[GGA-PBE] WN [P6₃mc, #186]: average volume per atom = 11.9 Å³ per atom; vs measured: WN (P-6m2): volume 10.23 Å³/atom (diffraction)